Simulation summary

formula  space group  system  method  remark  result  experiment
trigonal InGaS2  P-3m1  -  PBEsol+D3  -  formation energy -0.7 eV/atom  -
trigonal Pt3In5Al  P3m1  -1.5% [0001] uniaxial strain  DFT-PBEsol  doubtful  energy relative to the unstrained cell 1.648 meV/atom  -
cubic TiMoCo4  F-43m  -  DFT (r2SCAN)  -  density of states within about 0.2 eV of the Fermi level 1.684 states/eV per atom  -
HfZrSe2Te2  -  sheet  SevenNet-l3i5 (machine-learned potential)  -  formation energy -1.1 eV/atom  -
anatase-type SnO2  -  -2% [110] uniaxial strain  DFT-PBE  -  calculated band gap 1.6 eV  SnO2 (P42/mnm): band gap = 3.6 eV (n-type)
BaTiO2S  Pmm2  -0.8% biaxial strain in the (010) plane  DFT-PBEsol  -  longest distance from Ba to its first shell of neighbours 3.141 Å; strain normal to the (010) plane 0.269 %  -
tetragonal Fe7IrMnNi5  P4mm  -  DFT (r2SCAN)  -  magnetic moment 1.8 μB/atom  -
FeB-type TiSi  Pnma  biaxial ε_∥ = +2%, (100) plane  DFT (LDA)  -  calculated band gap 0.0 eV  unstrained TiSi (Pnma): band gap = 0 eV (metallic, no gap)
Ga8TeSe7  P3m1  +1.5% uniaxial strain along [11-20]  vdW-DF-C09  -  calculated smallest direct gap 0.428 eV  -
AgAl7  P-6m2  -  EAM (force field)  -  volume 17 Å³/atom  -
tetragonal CaBi2Pb  P4/mmm  +0.5% [100] uniaxial strain  DFT (r2SCAN)  -  volume 31 Å³/atom  -
monoclinic Pb2Bi2O5  P21/c  -  HSE06@PBE  -  calculated smallest direct gap 3.148 eV  -
B-Nb2O5  -  -0.8% [010] uniaxial strain  DFT-PBEsol  -  electron effective mass 1.20 m_e  Nb2O5 (α): electron mass = 4 m_e (oxygen-deficient, n-type, Seebeck effect)
Ga2AlP3  C222  -  DFT-PBE  -  lattice constant a 5.506 Å; lattice constant b 16.52 Å; lattice constant c 5.504 Å; density 3.442 g/cm³; mean distance to the nearest neighbour 2.381 Å; shortest distance from Al to its first shell of neighbours 2.379 Å  -
trigonal InBNAs  P3m1  -  DFT (LDA)  -  elastic constant C44 44.10 GPa; Poisson's ratio (Hill average) 0.267; longitudinal speed of sound in a polycrystal 5.990 km/s; transverse speed of sound in a polycrystal 3.375 km/s; elastic Debye temperature 458.6 K  -
tetragonal ScNbO4  P-4m2  at the lattice parameters of AlNbO4  DFT-PBE  -  calculated smallest direct gap 2.345 eV  ScNbO4 (P2/c): optical gap = 4.8 eV (from a fit with excitons, not a Tauc plot, at room temperature, by diffuse reflectance, on a powder)
LaY4P5  R-3m  -  SevenNet-0 (machine-learned potential)  -  elastic constant C44 53.01 GPa  -
monoclinic CoCrGe2  P21  ε = -3% along [001], all other strain components zero  vdW-DF2  -  magnetic moment 0.2 μB/atom  -
InAl3As4  P-43m  +2.25% uniaxial strain along [001], other dimensions held  GLLB-SC  -  electron effective mass 0.11 m_e  -
hexagonal ZrVS4  P-6m2  biaxial ε_∥ = -1%, (0001) plane  DFT-PBE  -  density of states within about 0.2 eV of the Fermi level 0.310 states/eV per atom; spin polarisation near the Fermi level -50.46 %; largest spin moment on one atom 0.796 μB  -
Ru  -  biaxial ε_∥ = +1.5%, (10-10) plane  PET-OMAD-S (machine-learned potential)  -  volume 14 Å³/atom  unstrained Ru (P63/mmc): volume = 13.57 Å³/atom (diffraction)
cubic Ba3CaH8  Pm-3m  -  DFT-PBE  -  birefringence (extraordinary less ordinary index) 0.000  -
TaHfS3Te  P3m1  at 0.5 GPa  DFT-PBE  -  density of states within about 0.2 eV of the Fermi level 0.527 states/eV per atom  -
tetragonal MgScSe2I  I-4m2  under an applied pressure of 3 GPa  DFT (r2SCAN)  -  lowest optical phonon at the zone centre (negative if imaginary) 38.82 cm⁻¹  -